First-principles data

| Formula | Symmetry | observed | Theory | Cell volume per atom [Å^3/atom] |
|---|---|---|---|---|
| RbTiNbO5 | #62 | - | DFT (r2SCAN) | 15 |
| Li2MnSiSe4 | #31 | - | DFT (r2SCAN) | 23 |
| Ca2Cu4Al5 | #69 | - | DFT (r2SCAN) | 18 |
| Ca4Ni3Cu | #25 | - | DFT (r2SCAN) | 22 |
| VWCr2 | P4/mmm | - | DFT (r2SCAN) | 13 |
| potassium tetrahydroaluminate | #88 | volume 15.62 Å³/atom (diffraction) | DFT (r2SCAN) | 15 |
| NbMo2Si6 | C222 | - | DFT (r2SCAN) | 14 |
| Y3GaTe2 | #71 | - | r²SCAN+rVV10 | 28 |